First-principles data

At the TASK level, K2CO3 in P21/m, #11 (remark: doubtful) shows a hole conductivity effective mass (directional harmonic mean) of 5.935 m_0.
At the PET-OMAD-S (machine-learned potential) level, Ga8N4As3Sb in P3m1 shows a Hill shear modulus of 29.73 GPa, a Young's modulus (Voigt–Reuss–Hill average) of 79.92 GPa, a single-crystal elastic constant C11 of 112.4 GPa, a single-crystal elastic constant C12 of 62.65 GPa, a single-crystal elastic constant C13 of 65.71 GPa and a single-crystal elastic constant C33 of 169.7 GPa.
At the PET-OMat-S (machine-learned potential) level, SbB3N4 in Cm, #8 shows an incompressibility of 141 GPa.
At the DFT-PBEsol level, MgMoN2 in P63/mmc (+3% biaxial strain in the (0001) plane) shows a lattice parameter a of 2.986 angstrom, a cell parameter along the c axis of 10.40 angstrom, a theoretical density of 6.130 g/cm³, a mean nearest-neighbour (NN) spacing of 2.150 angstrom, a shortest Mo–X distance (X in the first shell) of 2.140 angstrom and a maximum distance from Mo to its first-shell neighbors of 2.140 angstrom. Measurements on unstrained MgMoN2 (P63/mmc) find a = 2.924 Å (powder XRD).
According to MACE-MPA-0 (machine-learned potential), HfCSi2O8 in P3 has an average volume per atom of 15.3 Å3/atom.
At the hybrid DFT (HSE06) level, FeRuGa in P21/m, #11 (remark: doubtful: it includes the strain energy of another functional's geometry) shows an energy difference ΔE with respect to the Amm2 ordered configuration of -70.27 meV per atom.
According to DFT (LDA), CrCoPt2 in P4/mmm, #123 (remark: doubtful) has a density of electronic states g(E) within roughly 0.2 eV on either side of the Fermi level of 1.012 states/eV per atom, a mean magnitude of the group velocity on the Fermi surface of 3.008 10⁵ m/s, a near-EF spin polarization of 84.54 % and a largest single-site spin moment (m_max) of 2.283 μ_B.
At the SevenNet-0 (machine-learned potential) level, ScNi2Ga7 in I4/mmm, #139 shows an average volume per atom of 16.2 Å3/atom.
According to rSCAN, Zr3CrAl2C2 in P3m1, #156 has a density of electronic states g(E) within roughly 0.2 eV on either side of the Fermi level of 0.342 states/eV per atom, a near-EF spin polarization of 13.92 % and a largest single-site spin moment (m_max) of 2.403 μ_B.
At the PET-MAD-S 1.6 (machine-learned potential) level, BaAg2GeSe3S in Cm, #8 (+0.75% biaxial strain in the (010) plane) shows an energy relative to the unstrained structure of 0.603 meV per atom and a mean in-plane stress σ∥ (positive = tensile) of 0.477 GPa.
According to AM05, LaZn2GaAl in Imm2 (at 2 GPa) has a density of electronic states g(E) within roughly 0.2 eV on either side of the Fermi level of 0.288 states/eV per atom.
According to hybrid DFT (HSE06), AgNiRhCl6 in P-31m, #162 has a total magnetic moment per atom of 0.22 μB per atom.